Computed values

[DFT (r2SCAN)] Si3O4 (Pbam): volume = 10.0 Å³/atom
[PET-OMat-S (machine-learned potential)] VPb (P213): ΔHf = 0.57 eV/atom
[hybrid DFT (HSE06)] MgAgAlSe3 (Cc): ΔHf = -0.97 eV/atom
[DFT (r2SCAN)] TaP (Cmcm), +2% biaxial strain in the (001) plane, other dimensions held: electronic DOS in a window of about ±0.2 eV centered on the Fermi energy = 0.366 states/eV per atom, average band velocity magnitude at EF = 5.501 10⁵ m/s, strain energy Es = 6.057 meV atom⁻¹, ⟨σ∥⟩ (tension positive) = 3.515 GPa
[PET-OMat-S (machine-learned potential)] CeRhIn (P-62m), +1.5% biaxial strain in the (0001) plane: strain energy Es = 3.292 meV atom⁻¹, ⟨σ∥⟩ (tension positive) = 1.534 GPa
[optB88-vdW] YAg (Cmcm): electronic DOS in a window of about ±0.2 eV centered on the Fermi energy = 0.981 states/eV per atom, average band velocity magnitude at EF = 3.013 10⁵ m/s
[HSE12s] MnIr2Al4 (R-3m): volume = 15.1 Å³/atom
[DFT-PBEsol] BeIn2SiN4 (I-42m): static relative permittivity = 12.5
[DFT-PBEsol] Ca4Sb2S (I-42d), +0.5% biaxial strain in the (001) plane: strain energy Es = 0.376 meV atom⁻¹, ⟨σ∥⟩ (tension positive) = 0.507 GPa
[DFT-PBEsol] Mo4MnGaSe8 (F-43m), -3% biaxial strain in the (111) plane: electronic DOS in a window of about ±0.4 eV centered on the Fermi energy = 0.456 states/eV per atom, spin polarisation near the Fermi level = -67.87 %, highest spin moment of any atom = 2.662 Bohr magnetons, strain energy Es = 15.73 meV atom⁻¹, ⟨σ∥⟩ (tension positive) = -4.235 GPa
[DFT (r2SCAN)] MnRh2SeO8 (P2/m): density = 6.414 g/cm3, ⟨dNN⟩ = 1.911 Å, length of lattice vector a = 4.410 Å, cell length b = 6.020 Å, c-axis lattice parameter = 4.561 Å, conventional-cell β = 90.28 degrees
[hybrid DFT (HSE06)] Cu4AlGa (Pmc21), on the lattice of Au4AlGa: calculated bandgap energy = 0.00 eV
[PET-OMat-S (machine-learned potential)] In5AlNAs5 (Cm) (remark: without LO-TO splitting): highest-frequency Γ mode without LO–TO splitting = 605 cm-1
[DFT (LDA)] Ti6CO2 (P-31m): electronic DOS in a window of about ±0.2 eV centered on the Fermi energy = 0.819 states/eV per atom
[DFT (LDA)] rock-salt ZrC: bulk modulus K = 247 GPa; vs measured: bulk modulus 220 GPa (single crystal, 298 K)
[DFT (LDA)] GaIn3N2Sb2 (Pm): electronic DOS in a window of about ±0.2 eV centered on the Fermi energy = 0.281 states/eV per atom
[HSEsol] LaP2 (Fm-3m): calculated bandgap energy = 0.00 eV
[AM05] Nb2NiAl3 (P63/mmc), +2.4% biaxial strain in the (10-10) plane, other dimensions held: electronic DOS in a window of about ±0.4 eV centered on the Fermi energy = 0.549 states/eV per atom
[hybrid DFT (HSE06)] γ-brass Au9In4, +3% biaxial strain in the (001) plane: calculated bandgap energy = 0.00 eV
[rVV10] C10H16N2O2 (P-1), at 1.5 GPa: volume = 7.4 Å³/atom; vs measured: C10H16N2O2 (P-1) at ambient pressure: volume 8.25 Å³/atom (150 K, diffraction)
[PBEsol+SOC] NiPd3 (Cmmm): electronic DOS in a window of about ±0.2 eV centered on the Fermi energy = 1.706 states/eV per atom, highest spin moment of any atom = 0.882 Bohr magnetons, maximum absolute site-resolved orbital moment m_orb = 0.091 Bohr magnetons
[MS1] Ce2GeCl2 (P-3m1): electronic DOS in a window of about ±0.2 eV centered on the Fermi energy = 0.798 states/eV per atom, spin polarisation near the Fermi level = 98.09 %, highest spin moment of any atom = 0.907 Bohr magnetons
[hybrid DFT (HSE06)] Ti2NiAl3 (R-3m), on the lattice of Hf2NiAl3: bulk modulus K = 88 GPa
[hybrid DFT (HSE06)] Ta6GaAl (P-6m2) (remark: doubtful: it includes the strain energy of another functional's geometry): ΔHf = -0.05 eV/atom